First-principles data

Sr2AlNbO6 in P4/mmm, tetragonal, P4/mmm chemical order, 67% hetero-pairs by RPA@r²SCAN -> energy relative to the Fm-3m order 45.78 meV/atom
Ag7Cu3 in C2/m, at 8 GPa by hybrid DFT (HSE06) -> calculated band gap 0.00 eV
Ba2LaRuO6 in R-3, rhombohedral, uniaxially strained by -0.8% along [1-100] by vdW-DF2 -> net magnetic moment 0.30 μB per atom
MoB in I41/amd, +1% uniaxial strain along [001] by PET-OMat-S (machine-learned potential) -> volume 10.4 Å³ per atom [experiment: unstrained MoB (I41/amd): volume = 10.23 Å³/atom (diffraction)]
Cu2CdGeTe4 in I-42m, tetragonal, under biaxial strain of +2.4% in the (001) plane by B3LYP -> calculated smallest direct gap 0.818 eV
CoNi5 in Amm2, orthorhombic by hybrid DFT (HSE06) -> calculated band gap 0.00 eV
Rb3NbO4 in I-42m by DD-r²SCANH -> calculated band gap 6.74 eV
CaY3Al8 in R3m, rhombohedral, under biaxial strain of -2% in the (0001) plane by AM05 -> density of states within about 0.4 eV of the Fermi level 0.540 states/eV per atom
C2Cl4N3P in Cmcm, orthorhombic by r²SCAN+D3(BJ) -> hole mass (harmonic mean over directions) 1.808 m_e
HfMnRhGe in F-43m, cubic by BLYP -> volume 15.5 Å³ per atom
Na2ZnSnTe4 in I-4, tetragonal by PET-OMat-S (machine-learned potential) -> elastic constant C44 10.78 GPa, Poisson's ratio (Hill average) 0.344, longitudinal speed of sound in a polycrystal 2.675 km/s, transverse speed of sound in a polycrystal 1.304 km/s, elastic Debye temperature 130.6 K
Mg2Hg2SSe3 in P3m1, trigonal by DFT (r2SCAN) -> bulk modulus 52 GPa
VFe5Al2 in R-3m, rhombohedral by DFT (r2SCAN) (remark: doubtful: the cell isn't fully relaxed) -> density of states within about 0.2 eV of the Fermi level 0.896 states/eV per atom, spin polarisation near the Fermi level -39.69 %, largest spin moment on one atom 2.628 μB
Ba2Zn7Cd in P-4m2, tetragonal by SevenNet-0 (machine-learned potential) -> volume 23.5 Å³ per atom
Mg2SnCdSe4 in C2/m by evGW0@r²SCAN -> calculated band gap 0.97 eV
C8H6Te2 in P21/c, monoclinic, 2 GPa by DFT (r2SCAN) -> hole mass (harmonic mean over directions) 0.816 m_e